Computed values

According to PBEsol, FeNi2Ga in #123 has a density of states within about 0.2 eV of the Fermi level of 0.911 states/eV per atom, a mean Fermi velocity of 1.932 10⁵ m/s, a spin polarisation near the Fermi level of -77.04 %, a largest spin moment on one atom of 2.397 μB, a magnetocrystalline anisotropy (positive for an easy axis) of 0.083 meV/atom and a magnetocrystalline anisotropy per volume (positive for an easy axis) of 1.182 MJ/m³.
At the SevenNet-0+D3(BJ) (machine-learned potential) level, LiScHf2O6 in R3 (on the lattice of LiScPb2O6) shows an elastic constant C44 of 69.09 GPa, a Poisson's ratio (Hill average) of 0.211, a longitudinal speed of sound in a polycrystal of 5.326 km/s, a transverse speed of sound in a polycrystal of 3.223 km/s and an elastic Debye temperature of 455.2 K.
According to MACE-MPA-0+D3(BJ) (machine-learned potential), K2PbCd2Te4 in C2/m has a bulk modulus of 20 GPa.
According to HSE06+D3, ZrSn2PtSe8 in #10 (pressure: 2 GPa) has a volume of 23.9 Å³/atom.
According to PBEsol, Na2Se5 in C2/m (+0.75% shear strain between [001] and [010]) has a median energy of the optical transitions of 1.975 eV, an energy relative to the unstrained cell of 0.020 meV/atom and a shear stress of 0.038 GPa.
At the HSEsol level, MgAuSb in #216 (-1% biaxial strain parallel to (001)) shows a calculated band gap of 0.00 eV.
At the HSE06 level, UPt2Si2 in #129 shows a calculated band gap of 0.00 eV. When UPt2Si2 (P4/nmm) is measured, the band gap is 0 eV (a metal, no gap).
According to LDA, MgCu5S5Se in #156 has a formation energy of -0.37 eV/atom.
According to HSE06, Sc3Ir2Hg3 in #189 has a calculated band gap of 0.00 eV.
According to PBEsol, LiCrS2 in #12 has a volume of 14.9 Å³/atom. Experiment gives LiCrS2 (P-3m1) a volume of 15.57 Å³/atom (diffraction).
At the r²SCAN level, PdAg2Se in Cmcm (-1.5% biaxial strain in the (001) plane) shows a longest distance from Pd to its first shell of neighbours of 2.432 Å and a strain normal to the (001) plane of 2.358 %.
At the r²SCAN level, Nb4P5 in #87 (-1% biaxial strain parallel to (001)) shows a lattice constant a of 7.788 Å, a lattice constant c of 4.994 Å, a density of 5.772 g/cm³, a mean distance to the nearest neighbour of 2.473 Å, a shortest distance from Nb to its first shell of neighbours of 2.467 Å and a longest distance from Nb to its first shell of neighbours of 2.577 Å.
According to OFR2, Mn3Sn in #225 (remark: not the ground state) has a density of states within about 0.2 eV of the Fermi level of 0.707 states/eV per atom, a mean Fermi velocity of 2.346 10⁵ m/s, a spin polarisation near the Fermi level of 49.38 % and a largest spin moment on one atom of 3.051 μB. In experiments on Mn3Sn (phase not stated), the ordered moment is 3 μB (for Mn, approximate, non-collinear 120 degree order).
According to PBEsol, HfTi2Si3 in C2 has a volume of 15.3 Å³/atom.
According to rVV10, C6H4BBrO2 in #15 has a mean electron effective mass of 1.53 m_e.
According to BEEF-vdW, BeCu2PbSe4 in #40 (sheared by +1.5% between the [010] and [001] axes) has a density of states within about 0.4 eV of the Fermi level of 0.419 states/eV per atom.
At the MACE-MPA-0 (machine-learned potential) level, Eu3SnZnTe5 in #160 (+1.5% biaxial strain parallel to (0001)) shows a volume of 33.2 Å³/atom.
According to HSE06+D3(BJ), Nb2Pt2S7Te in #6 has a calculated band gap of 0.70 eV.
At the MS1 level, TiNb15 in #221 (+0.8% biaxial strain parallel to (110)) shows a density of states within about 0.4 eV of the Fermi level of 1.445 states/eV per atom.
According to SCAN+rVV10, Ta2OsIr2NiZn2 in P-4m2 has a volume of 14.1 Å³/atom.
At the r²SCAN level, BaZrO3 in #11 shows a volume of 21.9 Å³/atom. Experimentally, BaZrO3 (Pm-3m) has a volume of 14.73 Å³/atom (diffraction).
At the LDA level, NbVFe6 in #187 shows a net magnetic moment of 0.48 μB/atom.
According to HSE06, TaRhCoCu in #216 has a formation energy of -0.19 eV/atom.
At the PET-OMat-S (machine-learned potential) level, W6CoPtNi4 in #38 shows a shear modulus (Hill average) of 94.38 GPa, a Young's modulus (Hill average) of 251.8 GPa, a Poisson's ratio (Hill average) of 0.334, a longitudinal speed of sound in a polycrystal of 4.864 km/s, a transverse speed of sound in a polycrystal of 2.427 km/s and an elastic Debye temperature of 338.4 K.